Computed values

PBEsol predicts that hexagonal FeGe has a density of states within about 0.2 eV of the Fermi level of 0.772 states/eV per atom, a spin polarisation near the Fermi level of -56.06 %, a shear modulus (Hill average) of 81.88 GPa, a Young's modulus (Hill average) of 211.6 GPa, an elastic constant C11 of 304.4 GPa and an elastic constant C12 of 154.6 GPa. PET-OMAD-S (machine-learned potential) gives Zn₃HgS₃Se in P3m1 a formation energy of -0.61 eV per atom. rVV10 gives C₆H₁₂ in P2₁/c (P = 1 GPa) a volume of 6.9 Å³ per atom. When C6H12 (P21/c) at ambient pressure is measured, the volume is 8.02 Å³/atom (110 K, diffraction). MACE-MPA-0 (machine-learned potential) predicts that NiPd₃Fe₂ in C2/m (remark: without LO-TO splitting) has a highest zone-center phonon of 216 cm⁻¹. r2SCAN predicts that La₂Si₂O₇ in Fd-3m has an electron effective mass of 0.35 electron masses. PBE0 predicts that Ta4Ir5P5 in I-4 (at 4 GPa) has a theoretical band gap of 2.35 eV. PBEsol predicts that ZnCdSSe in R3m (lattice fixed to that of MgZnSSe) has a lowest optical phonon at the zone centre (negative if imaginary) of 41.73 cm⁻¹. PET-OMat-S (machine-learned potential) predicts that Ga₃Co₂Zr₃ in P-62m (remark: without LO-TO splitting) has a highest zone-center phonon of 217 cm⁻¹. N12 predicts that Ni₅PdFe₂ in Pbam (-1% isotropic strain within the (001) plane) has a theoretical band gap of 0.00 eV. PET-OMAD-S (machine-learned potential) predicts that Zn₂Rh₃As in P-3m1 has a formation energy of -0.43 eV per atom. HSE06 gives Gd2S3-type Sc₂O₃ a theoretical band gap of 4.04 eV. Experiment gives Sc2O3 (Ia-3) a band gap of 5.7 eV. PBEsol+SOC predicts that VTa₂O₆ in P4₂/mnm (remark: not the ground state) has a largest spin moment on one atom of 2.305 μB and a largest orbital moment on one atom, in size of 0.055 μB. PBEsol gives ScAgZn6 in Amm2 a density of states within about 0.4 eV of the Fermi level of 0.405 states/eV per atom and an energy relative to the P4/mmm order of 35.12 meV/atom. HSE06 predicts that CoAu3 in Pm-3m (on the lattice of CoPt3) (remark: doubtful: the run may have ended in a false, metastable or unconverged electronic or spin state) has an elastic constant C44 of 1.06 GPa and a largest spin moment on one atom of 2.529 μB. PBEsol predicts that MoPt3Si2 in P4/mmm has a volume of 14.3 Å³ per atom. HSE06 gives Ti₃HfO₈ in R-3m a theoretical band gap of 2.90 eV. SevenNet-l3i5 (machine-learned potential) gives CrVC in P-31m a shear modulus (Hill average) of 74.28 GPa, a Young's modulus (Hill average) of 201.9 GPa, an elastic constant C11 of 328.5 GPa, an elastic constant C12 of 181.4 GPa, an elastic constant C13 of 195.3 GPa and an elastic constant C33 of 354.3 GPa. HSE06 predicts that In2Ge2O7 in Fd-3m (-1.2% uniaxial strain along [110]) has a theoretical band gap of 3.21 eV. In the lab, unstrained In2Ge2O7 (C2/m) shows a band gap of 4.43 eV. LC-ωPBE predicts that diaboleite (H₄Pb₂CuO₄Cl₂) has a theoretical band gap of 8.38 eV. PBEsol gives HfSn₃S₃Se₅ in P3m1 a median energy of the optical transitions of 4.098 eV. HSE06 gives HfGaCr₃Se₈ in R3m (↑↑↓) a theoretical band gap of 0.86 eV. PET-OMat-S (machine-learned potential) gives AuPd₆Pt in P4/mmm a lowest optical phonon at the zone centre (negative if imaginary) of 78.83 cm⁻¹. PBEsol predicts that Al₄Ga₂P₃As₃ in P3m1 has a volume of 21.6 Å³ per atom. r2SCAN predicts that Mg₂GeS₄ in P-3m1 (lattice fixed to that of Mg₂SiS₄) has an elastic Debye temperature of 397.6 K.